Q: What does DFT (PBEsol) give for InGa3AsBi3 (space group Amm2, No. 38) (remark: without LO-TO splitting)?
A: The top optical phonon is 213 cm⁻¹.

Task: estimate the hybrid DFT (HSE06) result for AlRh2Ti (space group P4/mmm, No. 123).
Answer: lowest optical phonon at the zone centre (negative if imaginary) 137.2 cm⁻¹

Task: estimate the DFT (r2SCAN) result for Sr3BN3 (space group P4/mmm, No. 123).
Answer: theoretical band gap 0.9 eV

Q: What does DFT-LDA give for double perovskite strontium aluminum tantalate (space group Fm-3m, No. 225)?
A: The volume is 11 Å³ per atom.

Q: What does hybrid DFT (HSE06) give for Al2BP2As (space group P3m1, No. 156) ((10-10) biaxial strain, ε_∥ = -1.5%, ε_⊥ = 0)?
A: The theoretical smallest direct gap is 2.113 eV.

Experiment gives Cd0.6Mg0.4Te (alloy, F-43m) a band gap of 2.35 eV (film, 5 K).
Task: estimate the DFT (r2SCAN) result for Mg2Cd3Te5 (space group I-4m2) (+1.6% uniaxial strain along [100]).
Answer: theoretical smallest direct gap 1.761 eV

Q: What does hybrid DFT (HSE06) give for Hf2S (space group P63/mmc) (-1.2% biaxial strain in the (10-10) plane) (remark: without LO-TO splitting)?
A: The top optical phonon is 337 cm⁻¹.

Task: estimate the DFT-LDA result for Ru7Al2 (space group P-3m1) (on the lattice of Fe7Al2).
Answer: net moment 0.0 μB per atom